First-principles data

- orthorhombic ordered Zr₀.₅Ti₀.₅Si in Pmmm, under 6 GPa: LAK average DOS within approximately ±0.2 eV of the Fermi level 0.439 states/eV per atom, mean Fermi velocity ⟨vF⟩ 5.501 10⁵ m/s
- Mg3CdCu2Te6 in Pm: SevenNet-l3i5 (machine-learned potential) (remark: without LO-TO splitting) ω_max(Γ) 246 1/cm
- hexagonal Al₆CuIr in P6̄m2: PET-MAD-S 1.6 (machine-learned potential) (remark: without LO-TO splitting) ω_max(Γ) 411 1/cm
- rhombohedral Ni₃Cr in R3̄m, -2.4% (0001) biaxial strain: PBE strain perpendicular to the (0001) plane 1.500 %
- monoclinic Ge₇Si₅ in Cm: Tersoff (force field) arithmetic mean of the Voigt and Reuss shear moduli 56.37 GPa, modulus of elasticity (Hill average) 138.3 GPa, isotropic Poisson ratio (VRH) 0.227, empirical-model Hv 8.511 GPa, vL (polycrystal) 6.181 km/s, polycrystalline shear wave velocity 3.673 km/s
- orthorhombic LaSO in Cmce: MACE-MPA-0 (machine-learned potential) (remark: without LO-TO splitting) ω_max(Γ) 468 1/cm [measured: highest zone-centre phonon 498 cm⁻¹ (powder, Raman)]
- orthorhombic ordered Ge₀.₅Sn₀.₅HfC in Imm2: PBEsol average DOS within approximately ±0.2 eV of the Fermi level 0.261 states/eV per atom
- cubic AlP, +0.5% (110) biaxial strain: PBEsol volume 21 Å³/atom
- orthorhombic ordered InSe₀.₅S₀.₅ in Pmn2₁, +1.6% (001) biaxial strain: r²SCAN effective mass of electrons 0.42 m0
- tetragonal VHfO₄ in I4̄m2, spin-paired calculation: PBEsol relative energy vs. FM start 137.9 meV per V atom
- cubic GaW₄Se₈ in F4̄3m: PET-MAD-S 1.6 (machine-learned potential) K0 95 GPa
- rhombohedral Sb₂SeTe₂ in R3m: PBE+D3(BJ) enthalpy of formation -0.2 eV atom⁻¹
- Ga3ScAl2N6 in P31m, +1% biaxial strain in the (0001) plane, other dimensions held: PBEsol strain energy per atom 2.932 meV atom⁻¹, average in-plane stress (σxx + σyy)/2 (tensile > 0) 4.483 GPa
- tetragonal CuPbS₂ in P4/mmm, cell parameters taken from PbCuSe₂: r²SCAN+D3(BJ) average DOS within approximately ±0.2 eV of the Fermi level 0.703 states/eV per atom, mean Fermi velocity ⟨vF⟩ 4.216 10⁵ m/s
- tetragonal AlMg₆LiO₈ in P4/mmm: PBEsol+U calculated band gap 3.4 eV
- Ru2AsO in Pmm2: LDA calculated band gap 0.0 eV
- monoclinic Sn₂Pd₂CuAg₃ in Pm: r²SCAN enthalpy of formation -0.2 eV atom⁻¹
- orthorhombic SnCa₂Sb in Amm2: PET-OMAD-S (machine-learned potential) lowest zone-center optical phonon frequency (negative if imaginary) 40.28 1/cm
- tetragonal Ni₄Fe₃Mn₃ in P4/mmm: PBEsol (remark: doubtful) volume 11 Å³/atom
- hexagonal Y₂MgSe₄ in P6̄m2: PET-OMat-S (machine-learned potential) lowest zone-center optical phonon frequency (negative if imaginary) 30.03 1/cm
- orthorhombic Al₃B₅Sb₈ in Imm2: rev-vdW-DF2 volume 25 Å³/atom
- trigonal PbSi₂Ge₃ in P3m1, cell parameters taken from SnSi₂Ge₃: PBEsol average DOS within approximately ±0.2 eV of the Fermi level 0.164 states/eV per atom
- hexagonal GaN, +2.4% (101̄0) biaxial strain: PBEsol+D3(BJ) lowest zone-center optical phonon frequency (negative if imaginary) 130.6 1/cm
- Cd4FeGaO7 in P63/mmc: PBE+U volume 14 Å³/atom